DFT (PBEsol) run on B1 zirconium carbide finished: density of states within about 0.2 eV of the Fermi level = 0.153 states/eV per atom, mean Fermi velocity = 5.575 10⁵ m/s, shear modulus (Hill average) = 171.1 GPa, Young's modulus (Hill average) = 413.5 GPa, elastic constant C11 = 499.3 GPa, elastic constant C12 = 105.2 GPa [experiment: shear modulus = 163.5 GPa (isotropic average), Young's modulus = 407 GPa (cubic, polycrystal, 293 K), C11 = 472 GPa (single crystal, 298 K, carbon-deficient, ZrC0.89 to ZrC0.94), C12 = 100 GPa (rock salt (B1))]
DFT (PBEsol) run on La2C (space group P-3m1, No. 164), on the lattice of Y2C finished: density of states within about 0.2 eV of the Fermi level = 0.611 states/eV per atom, mean Fermi velocity = 3.207 10⁵ m/s, Drude plasma energy (mean over directions) = 2.946 eV, Drude plasma energy (in the basal plane) = 2.818 eV, Drude plasma energy (along c) = 3.185 eV, resistivity times mean free path, ρλ (mean over directions) = 22.32 10⁻¹⁶ Ω m²
DFT (PBEsol) run on InMo2C (space group R3m, No. 160) finished: density of states within about 0.2 eV of the Fermi level = 0.580 states/eV per atom, mean Fermi velocity = 4.449 10⁵ m/s, shear modulus (Hill average) = 100.4 GPa, Young's modulus (Hill average) = 256.0 GPa, elastic constant C11 = 318.5 GPa, elastic constant C12 = 105.7 GPa
r²SCAN+SOC run on ScZrSnN (space group P-3m1) finished: density of states within about 0.2 eV of the Fermi level = 0.330 states/eV per atom
DFT (PBEsol) run on InAgSr (space group C2/m, No. 12) finished: density of states within about 0.2 eV of the Fermi level = 0.576 states/eV per atom, shear modulus (Hill average) = 17.67 GPa, Young's modulus (Hill average) = 46.98 GPa, Drude plasma energy (mean over directions) = 3.637 eV, resistivity times mean free path, ρλ (mean over directions) = 20.83 10⁻¹⁶ Ω m², Poisson's ratio (Hill average) = 0.329
DFT (LDA) run on IrMnHf2 (space group Fm-3m, No. 225) finished: density of states within about 0.2 eV of the Fermi level = 0.325 states/eV per atom
PBEsol+U run on MnCa2O3 (space group Immm, No. 71) finished: density of states within about 0.2 eV of the Fermi level = 0.098 states/eV per atom, spin polarisation near the Fermi level = -3.39 %, largest spin moment on one atom = 3.640 μB
WC run on Cu2Ni (space group P-3m1, No. 164) finished: density of states within about 0.2 eV of the Fermi level = 0.594 states/eV per atom, mean Fermi velocity = 4.761 10⁵ m/s
DFT (r2SCAN) run on CuRh (space group P4mm, No. 99), on the lattice of PtCu finished: density of states within about 0.2 eV of the Fermi level = 1.255 states/eV per atom, Drude plasma energy (mean over directions) = 4.767 eV, Drude plasma energy (in the basal plane) = 5.066 eV, Drude plasma energy (along c) = 4.103 eV, resistivity times mean free path, ρλ (mean over directions) = 7.670 10⁻¹⁶ Ω m², resistivity times mean free path, ρλ (in the basal plane) = 6.551 10⁻¹⁶ Ω m²
hybrid DFT (HSE06) run on AuIrTi4 (space group P4/mmm, No. 123), on the lattice of Ti4IrCu finished: density of states within about 0.2 eV of the Fermi level = 0.302 states/eV per atom
GAM run on CuRuMo2 (space group Cmmm, No. 65), on the lattice of Ta2RuCu finished: density of states within about 0.2 eV of the Fermi level = 1.048 states/eV per atom, mean Fermi velocity = 2.962 10⁵ m/s
AM05 run on B20 NiSi (space group P213), -1.2% uniaxial strain along [111] finished: density of states within about 0.2 eV of the Fermi level = 0.326 states/eV per atom, energy relative to the unstrained cell = 1.082 meV/atom, uniaxial stress, positive in tension = -2.447 GPa
DFT (r2SCAN) run on AlPd2Mg2 (space group Immm, No. 71), +1.5% uniaxial strain along [001], other dimensions held finished: density of states within about 0.2 eV of the Fermi level = 0.366 states/eV per atom, energy relative to the unstrained cell = 1.201 meV/atom, uniaxial stress, positive in tension = 1.530 GPa
DFT (r2SCAN) run on CoNi3Nb2 (space group R-3m, No. 166), at 2.5 GPa finished: density of states within about 0.2 eV of the Fermi level = 1.467 states/eV per atom
DFT (LDA) run on Ir2CaGe2 (space group I4/mmm, No. 139) finished: density of states within about 0.2 eV of the Fermi level = 0.277 states/eV per atom
SOGGA11 run on AlZnRh2 (space group Fm-3m, No. 225) finished: density of states within about 0.2 eV of the Fermi level = 0.295 states/eV per atom, mean Fermi velocity = 7.480 10⁵ m/s
hybrid DFT (HSE06) run on Ag4Nb (space group I4/m, No. 87), on the lattice of NbPd4 finished: density of states within about 0.2 eV of the Fermi level = 0.719 states/eV per atom
DFT (r2SCAN) run on Ti2Ag (space group I4/mmm), -1.5% uniaxial strain along [001], other dimensions held finished: density of states within about 0.2 eV of the Fermi level = 0.539 states/eV per atom, mean Fermi velocity = 3.903 10⁵ m/s, energy relative to the unstrained cell = 1.629 meV/atom, uniaxial stress, positive in tension = -2.326 GPa
PBEsol+SOC run on InRe (space group P6/mmm, No. 191), on the lattice of MnIn finished: density of states within about 0.2 eV of the Fermi level = 0.503 states/eV per atom
WC run on SrLaAgAl (space group F-43m) finished: density of states within about 0.2 eV of the Fermi level = 0.737 states/eV per atom, mean Fermi velocity = 4.014 10⁵ m/s
DFT (r2SCAN) run on hexagonal iron germanide, +1.5% biaxial strain in the (10-10) plane finished: density of states within about 0.2 eV of the Fermi level = 0.505 states/eV per atom, spin polarisation near the Fermi level = 2.14 %, largest spin moment on one atom = 2.473 μB, energy relative to the unstrained cell = 4.595 meV/atom, mean in-plane stress, positive in tension = 3.176 GPa [experiment: unstrained FeGe (P6/mmm): ordered moment = 1.6 μB (single crystal, for Fe, 4.2 K, single-crystal neutron diffraction)]
MN15-L run on GaAu2Y3 (space group P4/mmm, No. 123) finished: density of states within about 0.2 eV of the Fermi level = 0.686 states/eV per atom
DFT (r2SCAN) run on antiperovskite InLa3O (space group Pm-3m, No. 221), +2.25% uniaxial strain along [110] finished: density of states within about 0.2 eV of the Fermi level = 0.598 states/eV per atom, energy relative to the unstrained cell = 4.011 meV/atom, uniaxial stress, positive in tension = 2.099 GPa
hybrid DFT (HSE06) run on NiCrBaAs2 (space group I-4m2, No. 119) (remark: doubtful) finished: density of states within about 0.2 eV of the Fermi level = 0.187 states/eV per atom, spin polarisation near the Fermi level = 100 %, largest spin moment on one atom = 3.335 μB